DFT results

DFT (r2SCAN) run on TlMnFeF6 in C2/c finished: total magnetic moment per atom = 0.00 μ_B/atom
DFT (r2SCAN) run on TiMo₂CrB₄ in Amm2, #38 finished: total magnetic moment per atom = 0.23 μ_B/atom
DFT (r2SCAN) run on PbRuO₃ in Pm3̄m, #221 (remark: doubtful) finished: total magnetic moment per atom = 0.44 μ_B/atom
DFT (PBEsol) run on alpha-HFeO₂, FM spin arrangement finished: total magnetic moment per atom = 1.09 μ_B/atom
hybrid DFT (HSE06) run on V₆O₇F₅ in Amm2, #38, Amm2 ordering, 60% unlike pairs finished: total magnetic moment per atom = 0.61 μ_B/atom
DFT (PBEsol) run on RuBr₃, 2D sheet finished: total magnetic moment per atom = 0.25 μ_B/atom
DFT (LDA) run on FeCoPt₂ in Cmmm, #65 finished: total magnetic moment per atom = 1.39 μ_B/atom
DFT (PBE) run on WC-type VC, biaxial ε_∥ = +1%, (0001) plane finished: total magnetic moment per atom = 0.30 μ_B/atom
DFT (PBEsol) run on BaSrZrRuO6 in Pmmm (remark: doubtful) finished: total magnetic moment per atom = 0.10 μ_B/atom
DFT (PBE) run on NaLaRu2O6 in P4/mmm finished: total magnetic moment per atom = 0.12 μ_B/atom
PBE+U run on GdNb₃O₉ in C2/m, #12 finished: total magnetic moment per atom = 0.54 μ_B/atom
LDA (VWN) run on B20 MnSi finished: total magnetic moment per atom = 0.40 μ_B/atom; vs measured: saturation moment per atom 0.2 μB (cubic B20, single crystal, SQUID magnetometry)
DFT (PBE) run on TiNbO4 in Pca21, -2.4% biaxial strain in the (100) plane finished: total magnetic moment per atom = 0.12 μ_B/atom
DFT (PBEsol) run on MnFeCo₆ in P4/mmm, #123, biaxial ε_∥ = +1.6%, (110) plane (remark: doubtful) finished: total magnetic moment per atom = 0.94 μ_B/atom
DFT (LDA) run on gamma-NaFeO₂ finished: total magnetic moment per atom = 0.00 μ_B/atom; vs measured: NaFeO2 (R-3m): saturation moment per atom 1.25 μB (in a saturating field, pulsed-field magnetization to 25 T)
PBE+U run on RbNa₂Ni₂F₇ in I4/mmm, #139 finished: total magnetic moment per atom = 0.00 μ_B/atom
revTPSS run on VCo₂ in P3̄m1, #164, fixed VCr₂ cell finished: total magnetic moment per atom = 0.84 μ_B/atom
AM05 run on MgMn in Pm3̄m, #221, fixed LiMg cell finished: total magnetic moment per atom = 1.93 μ_B/atom
DFT (PBEsol) run on CoZn in P6̄m2, #187, biaxial ε_∥ = +0.75%, (0001) plane finished: total magnetic moment per atom = 0.62 μ_B/atom
DFT (PBE) run on Fe₂Ni₃Ag₃ in P4mm, #99 finished: total magnetic moment per atom = 1.02 μ_B/atom
DFT (PBE) run on CuInV₂O₆ in P4/mmm, #123 (remark: doubtful) finished: total magnetic moment per atom = 0.09 μ_B/atom
WC run on CoNi₂GeAl₂ in P4mm, #99 finished: total magnetic moment per atom = 0.09 μ_B/atom
RPBE run on Fe₂CoPd in P4/mmm, #123, uniaxial strain ε = +0.8% along [100] finished: total magnetic moment per atom = 1.99 μ_B/atom
DFT (r2SCAN) run on PdPtNi6 in Pmm2, spins alternating (100) planes finished: total magnetic moment per atom = 0.11 μ_B/atom
DFT (r2SCAN) run on MnFeCo₃Ni₃ in P4mm, #99, uniaxial strain ε = +4.5% along [001] finished: total magnetic moment per atom = 1.69 μ_B/atom
DFT (r2SCAN) run on La₂MnAlS₆ in P4/mmm, #123 (remark: doubtful) finished: total magnetic moment per atom = 0.40 μ_B/atom
DFT (PBE) run on VWO₅ in I4mm, #107, fixed ZrWO₅ cell finished: total magnetic moment per atom = 0.14 μ_B/atom
PBE+U run on FeNi3Si2O8 in Pmc21 finished: total magnetic moment per atom = 0.00 μ_B/atom
DFT (PBE) run on Ti₂NbVSe₈ in Pmmm, #47 finished: total magnetic moment per atom = 0.11 μ_B/atom
DFT (PBEsol) run on FePtNi₂ in C2/m, #12 finished: total magnetic moment per atom = 1.12 μ_B/atom
DFT (r2SCAN) run on CrP in P6₃/mmc, #194 finished: total magnetic moment per atom = 1.44 μ_B/atom
DFT (PBEsol) run on Nb2TiVO8 in Cm, -0.75% uniaxial strain along [010] finished: total magnetic moment per atom = 0.18 μ_B/atom